Calculated properties

ScTaInC (space group P63mc), neutral antisite Sc on the Ta sublattice (Sc(Ta)), +0.8% biaxial strain in the (0001) plane, 32-atom supercell by GGA-PBEsol -> mean outward NN displacement Δr around the defect 0.055 Å, max. displacement of host atoms 0.067 Å
AlWCN (space group P3m1) by GGA-PBE -> Debye temperature ΘD from the average sound velocity 443.4 K
TiCrC2 (space group R-3m), (11-20) surface, thickness t = 5.9 Å by PET-OMat-S (machine-learned potential) -> surface formation energy 2.47 J/m²
Fe2CoPt (space group Immm), (010) surface, thickness t = 6.4 Å by PET-OMat-S (machine-learned potential) -> surface formation energy 1.90 J/m²
Ta2NbSi6 (space group C222) by PET-OMAD-S (machine-learned potential) -> atomic volume 14.3 Å^3/atom
AgAu (space group P4/mmm) by EAM (force field) -> vt (polycrystal) 1.511 km/s, Debye temperature ΘD from the average sound velocity 198.6 K
InGaPAs (space group P3m1) by GGA-PBEsol -> lattice parameter a 4.070 Å, unit-cell parameter c 6.696 Å
Ag3Sn (space group Pmmn), (100) surface, thickness t = 7.2 Å by PW91 -> surface formation energy 0.73 J/m²
Mn3NiTi2O8 (space group R-3m) by rigid-ion Morse (force field) (remark: not the ground state) -> bulk modulus K 141 GPa
HfTaNbC3 (space group P3m1), neutral vacancy on the C sublattice (V(C)) (next to 3 Hf and 3 Ta), 24 atoms/cell by GGA-PBEsol -> electronic DOS in a window of about ±0.4 eV centered on the Fermi energy 0.314 states/eV per atom
Ga4TeSeS2, 2D sheet by BLYP+D3(BJ) (remark: doubtful) -> E_vac − E_CBM 4.09 eV
MgAl5, slab cut parallel to the (010) plane, ~7 Å thick ({110} of the parent cubic lattice), outermost Al replaced by Si by r²SCAN+SOC -> electronic DOS in a window of about ±0.2 eV centered on the Fermi energy 0.331 states/eV per atom
TaNb3V2N6 (space group P3m1), W substituting for Nb (W(Nb)) (site 2 of 3), W doping level: 16.7% by WC -> electronic DOS in a window of about ±0.4 eV centered on the Fermi energy 0.210 states/eV per atom
Ni2AuSn (space group Fm-3m), (110) surface, thickness t = 4.3 Å by GGA-PBEsol -> surface formation energy 1.28 J/m²
O3-NaScO2 (space group R-3m), (11-20) surface, 4.7 Å film by RPBE -> valence band maximum below the vacuum level 3.78 eV
VCl3, 2D sheet by GGA-PBE -> magnetization M 0.50 Bohr magnetons per atom
6H-ZnS (space group P63mc), (10-10) surface, 10.9 Å film by PBE+rVV10L -> valence band maximum below the vacuum level 5.14 eV [observed: ZnS (phase not stated): ionisation energy = 7.5 eV (photothreshold)]
Zn3Si2GeN6 (space group P31m), (10-10) surface, thickness t = 14.0 Å by GGA-PBE -> E_vac − E_CBM 4.52 eV
Si5GeN8 (space group R-3m) by GGA-PBE -> energy of mixing ΔE_mix (reference states: Si3N4 and Ge3N4, both in space group Fd-3m) 38.76 meV atom⁻¹
Pd (space group Fm-3m), (111) surface, 13.7 Å film by GGA-PBEsol -> vacuum work function 5.39 eV [observed: work function = 5.55 eV ((111) face)]
wurtzite AlAs (space group P63mc), (11-20) surface, thickness t = 8.1 Å by GGA-PBE -> mean nearest-neighbor separation 2.447 Å, extent of the slab's atomic coordinates along the surface normal 6.504 Å, minimum interatomic distance 2.426 Å
LuTiN2 (space group P4/mmm), (110) surface, 6.7 Å film by GGA-PBEsol -> vacuum work function 2.29 eV
Al2Fe2Co (space group C2/m) by GGA-PBE -> atomic volume 12.4 Å^3/atom
Au3Bi (space group Pmmn), (100) surface, thickness t = 4.6 Å by GGA-PBE (remark: doubtful) -> electronic DOS in a window of about ±0.2 eV centered on the Fermi energy 0.327 states/eV per atom